{"formula": "Zn₂Rh₃O₈", "sg": "R-3m", "xc": "r2SCAN", "maximum on-site magnetic moment [μB]": 0.40, "saturation magnetization [T]": 0.00, "energy of the lowest non-ferromagnetic order relative to the ferromagnetic state [meV per magnetic atom]": -14}
{"formula": "MgGe₂TeSe₂", "sg": "P-3m1", "xc": "r2SCAN+rVV10", "density [g/cm3]": 5.45, "E_hull (compound itself excluded from the hull) [meV atom⁻¹]": 108, "cohesive energy E_c [eV atom⁻¹]": 3.47}
{"formula": "SrMnO₃", "sg": "Pnma", "xc": "r2SCAN", "density [g/cm3]": 5.06, "E_hull (compound itself excluded from the hull) [meV atom⁻¹]": 30, "cohesive energy E_c [eV atom⁻¹]": 5.31}
{"formula": "Ir₂Ga", "sg": "P2/m", "case": "(10-1) surface", "xc": "r2SCAN", "E_surf [J/m2]": 2.09}
{"formula": "Ni₂Se₃", "sg": "Pbcn", "case": "(100) surface, slab: large", "xc": "RPBE", "E_ads(O) from RPBE [eV]": 2.09, "ΔE_OOH* (RPBE) [eV]": 4.24, "DFT-RPBE adsorption energy of atomic oxygen minus that of OOH [eV]": -2.15}
{"formula": "ordered Hg₀.₃₁₂₅Cd₀.₆₈₇₅P₂", "sg": "P1", "xc": "r2SCAN+rVV10", "bulk modulus B [GPa]": 65}
{"formula": "ZrZn₃", "sg": "P6₃/mmc", "case": "(11-20) surface", "xc": "r2SCAN", "E_surf [J/m2]": 1.44}
{"formula": "Pb3UO6", "sg": "C2/c", "xc": "PBEsol", "calculated smallest direct gap [eV]": 1.78}
{"formula": "ZrGa₄", "sg": "P4/mmm", "case": "no spin", "xc": "r2SCAN", "formation enthalpy [eV atom⁻¹]": -0.38}
{"formula": "BaAu₄In₄", "sg": "P4₂/nmc", "case": "(211) surface", "xc": "r2SCAN", "E_vac − E_F [eV]": 3.96}
{"formula": "Pt3Te8", "sg": "R-3", "xc": "r2SCAN", "density [g/cm3]": 9.25, "E_hull (compound itself excluded from the hull) [meV atom⁻¹]": 97, "cohesive energy E_c [eV atom⁻¹]": 3.45, "DOS at E_F [per eV per atom]": 0.29}
{"formula": "BaHf₁₂S₈", "sg": "P2₁/m", "xc": "r2SCAN", "bulk modulus B [GPa]": 104}
{"formula": "ReB6O12", "sg": "P-1", "xc": "r2SCAN", "formation enthalpy [eV atom⁻¹]": -2.27}
{"formula": "K₄Ba₁₀CuNb₁₅O₅₀", "sg": "P2/m", "xc": "r2SCAN", "calculated E_g [eV]": 0.98}
{"formula": "BaNi5Ga3", "sg": "Pmm2", "xc": "r2SCAN", "formation enthalpy [eV atom⁻¹]": -0.29}
{"formula": "NiRu₃IrPt₂", "sg": "Pnma", "xc": "r2SCAN", "bulk modulus B [GPa]": 291}
{"formula": "GaZrS₃Br", "sg": "R-3", "xc": "r2SCAN+rVV10", "average volume per atom [A^3/atom]": 26.6}
{"formula": "SnF₂·H₂O", "sg": "Cm", "xc": "r2SCAN+rVV10", "magnetization M [μB/atom]": 0.00}
{"formula": "ordered Cd₀.₁₂₅Zn₀.₈₇₅Se", "sg": "F-43m", "xc": "HSE06", "calculated E_g [eV]": 2.15}
{"formula": "ScTa₃C₃", "sg": "Cmcm", "xc": "PBEsol", "bulk modulus B [GPa]": 245}
{"formula": "Ba4Rh6O19", "sg": "I23", "xc": "r2SCAN", "density [g/cm3]": 5.97, "E_hull (compound itself excluded from the hull) [meV atom⁻¹]": 27, "cohesive energy E_c [eV atom⁻¹]": 4.73, "DOS at E_F [per eV per atom]": 0.48}
{"formula": "YCo₃Ga₂", "sg": "Cmmm", "case": "Cᵢ defect", "xc": "r2SCAN", "single-atom carbon binding energy in the host [eV]": -0.68, "V(host + one C atom) − V(host) [Å3]": 1.7, "Δμ_tot of the cell upon incorporation of a single C atom [μB]": 0.95}
{"formula": "CoPtP", "sg": "Pmn2₁", "case": "(120) surface, no spin", "xc": "r2SCAN", "E_surf [J/m2]": 1.58}
{"formula": "GeS₂", "sg": "Fdd2", "xc": "HSE06", "average volume per atom [A^3/atom]": 28.9, "expt.": "volume 24.82 Å³/atom (diffraction)"}
{"formula": "MgBeTe₂", "sg": "I-42d", "xc": "HSE06", "N_v*K* for holes (HSE06)": 1.1, "HSE06 hole effective mass along the lightest direction [m₀]": 0.56, "largest eigenvalue of the HSE06 hole effective mass tensor [m₀]": 0.65, "smallest HSE06 direct gap between the top two valence bands near the band edge [eV]": 0.02, "assured HSE06 complexity factor for holes": 1.1, "assured m*_DOS,h (HSE06) [m₀]": 0.65}
{"formula": "Ti13Sn8N7", "sg": "R-3m", "xc": "r2SCAN", "calculated E_g [eV]": 0.00}
{"formula": "NbP", "sg": "P6₃/mmc", "xc": "r2SCAN", "density [g/cm3]": 6.44, "E_hull (compound itself excluded from the hull) [meV atom⁻¹]": 73, "cohesive energy E_c [eV atom⁻¹]": 5.94, "DOS at E_F [per eV per atom]": 0.48, "expt.": "NbP (tetragonal, I41md): density 6.54 g/cm³ (theoretical density)"}
{"formula": "LiCrV₄O₁₂", "sg": "C2/c", "xc": "r2SCAN+U", "η_OER [V]": 0.47, "Gibbs free energy change for converting adsorbed OH to adsorbed O [eV]": 1.21, "ΔG(*OH) [eV]": 1.20}
{"formula": "VW₂Mo₂", "sg": "I4/mmm", "xc": "r2SCAN", "average volume per atom [A^3/atom]": 15.2}
{"formula": "NbPd2Pt", "sg": "I-4m2", "xc": "r2SCAN", "bulk modulus B [GPa]": 237}
{"formula": "KTa6Si6N15", "sg": "P-62m", "xc": "r2SCAN", "bulk modulus B [GPa]": 124}
{"formula": "Mg₂TlSn₂As₅", "sg": "P-4", "xc": "r2SCAN+rVV10", "average volume per atom [A^3/atom]": 27.9}